| compound | symmetry | system | expt. | theory | computed direct gap Eg,dir [eV] |
|---|---|---|---|---|---|
| B2AsBi | P-4m2, tetragonal | in the B2AsSb lattice | - | TASK | 0.915 |
| zinc blende cadmium(II) telluride | - | - | band gap = 1.45 eV (298 K) | PBEsol+D3(BJ) | 0.752 |
| ordered In0.75Ga0.25Te0.25S0.75 | Pm, monoclinic | under biaxial strain of +1.5% in the (001) plane | - | r²SCAN+D3(BJ) | 1.667 |
| FeSi-type ruthenium monosilicide | P213, cubic | under biaxial strain of +0.75% in the (001) plane | unstrained RuSi (P213): band gap = 0.26 eV (electrical transport) | HSE12s | 0.822 |